First-principles data

* zirconium titanate (ZrTiO4) (Pc, no. 7), under uniaxial strain of +1.5% in the [100] direction: PBEsol maximum first-shell bond length around titanium 2.063 Å, ⟨ε_⊥⟩ -0.465 %
* TaSbO5 (Pm): PET-OMat-S (machine-learned potential) bulk modulus B 177 GPa
* CoAg3 (P-6m2, no. 187), +2% (0001) biaxial strain, out-of-plane dimension fixed: PBE electronic density of states near the Fermi level (within about 0.2 eV) 0.741 states/eV per atom, Fermi velocity averaged over the Fermi surface 4.380 10⁵ m/s, spin polarization near the Fermi level -58.76 %, max. atomic spin moment m_s 1.894 μB, ⟨σ_∥⟩ (tension positive) 4.481 GPa
* GeSi5 (Imm2, no. 44): HSE06@PBE calculated E_g 1.10 eV
* Mn6CdGaC2 (P4/mmm, no. 123): WC electronic density of states near the Fermi level (within about 0.2 eV) 0.876 states/eV per atom, spin polarization near the Fermi level -11.85 %, max. atomic spin moment m_s 2.945 μB
* PbMg4Se5 (Imm2), on the lattice of PbCd4Se5: LDA (remark: doubtful) electron band mass 0.70 m_e
* GeSi2O6 (C2, no. 5), under uniaxial strain of +1.6% in the [100] direction: PBEsol strain energy per atom 0.560 meV/atom, σ (uniaxial, tension positive) 0.938 GPa
* Ag5PdSn2 (Pmm2): PBE volume 18.8 Å³/atom
* Nb2MnCoSb2 (R3m, no. 160), under uniaxial strain of -1.5% in the [11-20] direction: PBE ⟨ε_⊥⟩ 0.476 %
* WReS2Te2 (P-6m2, no. 187): MS2 (remark: doubtful: it includes the strain energy of another functional's geometry) formation energy from the elements -0.29 eV per atom
* rock-salt InN (Fm-3m), -0.75% biaxial strain in the (001) plane: MACE-MPA-0 (machine-learned potential) volume 12.8 Å³/atom; vs lab value: unstrained InN (P63mc): volume 15.39 Å³/atom (diffraction)
* defect chalcopyrite cadmium thioaluminate, (110) in-plane biaxial strain of +2.4%: PBEsol+D3 (remark: doubtful) directionally averaged hole effective mass (harmonic mean) 1.528 m_e
* NaPb2O6I (Fm-3m, no. 225): PBEsol volume 13.4 Å³/atom
* Al2TeSe (P-6m2, no. 187), +1.5% shear deformation between [11-20] and [0001]: LDA calculated lowest direct bandgap 1.015 eV
* Sr2HfTiO6 (P4/mmm, no. 123), at a pressure of 8 GPa: PET-MAD-S 1.6 (machine-learned potential) volume 12.4 Å³/atom
* WReO6 (P4/mbm, no. 127): PET-OMAD-S (machine-learned potential) bulk modulus B 168 GPa
* Tl6ClBr5 (C2/m, no. 12): HSE06@PBE calculated lowest direct bandgap 2.488 eV
* GeSiC2 (P-6m2, no. 187): PET-OMAD-S+D3(BJ) (machine-learned potential) volume 14.1 Å³/atom
* CuPt-ordered InGaAs2 (R3m, no. 160): LDA lowest zone-center optical phonon frequency (negative if imaginary) 47.42 cm^-1
* CoNiGe2 (Pmc21, no. 26), (100) in-plane biaxial strain of +2%: CHGNet 0.3.0 (machine-learned potential) strain energy per atom 2.289 meV/atom, ⟨σ_∥⟩ (tension positive) 1.300 GPa
* Cu2ScAlO4 (P-3m1, no. 164): LDA calculated E_g 1.79 eV
* NbMo3C2N2 (P3m1, no. 156), +1.6% [11-20] uniaxial strain, lateral dimensions fixed: MACE-MPA-0 (machine-learned potential) strain energy per atom 4.595 meV/atom, σ (uniaxial, tension positive) 8.603 GPa
* MoVP2I2 (P-6m2, no. 187), at a pressure of 1 GPa: PBEsol electronic density of states near the Fermi level (within about 0.2 eV) 1.579 states/eV per atom, spin polarization near the Fermi level -0.20 %, max. atomic spin moment m_s 0.158 μB
* FeCo6 (Cmcm): PBEsol formation energy from the elements 0.20 eV per atom